First-principles data

1. LaAgTe (P4/nmm): WC DOS within ~0.2 eV of E_F 0.263 states/eV per atom
2. CaAl2Te4 (Cccm): PET-OMAD-S (machine-learned potential) lowest zone-centre optic mode frequency (negative when imaginary) 33.29 1/cm, average lattice thermal conductivity at 300 K 1.218 W/mK, isotopically pure lattice thermal conductivity κ_pure at 300 K, averaged over x, y and z 1.227 W/mK
3. ordered AlP₀.₂₅As₀.₇₅ (No. 38): PET-OMAD-S (machine-learned potential) isotropic shear modulus μ (Hill approximation) 37.17 GPa, Young's modulus (Voigt–Reuss–Hill average) 94.91 GPa, ν_H 0.277, estimated Vickers hardness (empirical correlation) 5.613 GPa, polycrystalline P-wave velocity 5.957 km s⁻¹, transverse sound velocity v_t of the polycrystalline aggregate 3.310 km s⁻¹
4. MgCu2SiSe4 (Pmn21), -2.4% uniaxial strain along [010]: r²SCAN+D3(BJ)-ATM V/N 21.5 Å³/atom [experimental value: unstrained MgCu2SiSe4 (Pmn21): volume = 21.98 Å³/atom (293 K, diffraction)]
5. MoAgPt (No. 107): PET-OMAD-S (machine-learned potential) elastic stiffness constant C44 97.01 GPa, ν_H 0.313, polycrystalline P-wave velocity 4.671 km s⁻¹, transverse sound velocity v_t of the polycrystalline aggregate 2.437 km s⁻¹, elastic Debye temperature θ_D 325.8 K
6. Mg₂Zr₂Al (No. 139): OFR2 calculated E_g 0.00 eV
7. RbMg₃ZnPAs₂ (No. 25): DFT-r2SCAN a-axis length 4.259 Å, unit cell dimension b 4.408 Å, unit cell dimension c 10.40 Å, D_calc 3.441 g cm⁻³, average nearest-neighbor distance 2.717 Å
8. HfVS₂Se₂ (No. 10): rVV10 DOS within ~0.4 eV of E_F 0.542 states/eV per atom, spin polarization ratio near the Fermi energy 72.11 %, highest Γ-point phonon frequency of the simulation cell 296.3 1/cm, maximum local spin moment 1.152 μB
9. beta-cristobalite silica (No. 122), [100] axis strained uniaxially by +2%: DFT-HSE06 calculated E_g 7.47 eV [experimental value: unstrained SiO2 (phase not stated): band gap = 9.0 eV (indirect)]
10. Ti₃Au (No. 123): PBEsol+DMFT max. long-lived d moment (PM state) 0.213 μB, maximum instantaneous local moment of a d shell 1.684 μB, quasiparticle mass enhancement 1.219
11. Ta₂Se (No. 129), [110] axis strained uniaxially by -0.8%: r²SCAN+D3(BJ) (remark: without LO-TO splitting) highest-frequency Γ mode without LO–TO splitting 218 1/cm
12. NbRhCo4 (F-43m): DFT-r2SCAN (remark: doubtful) lowest zone-centre optic mode frequency (negative when imaginary) 110.9 1/cm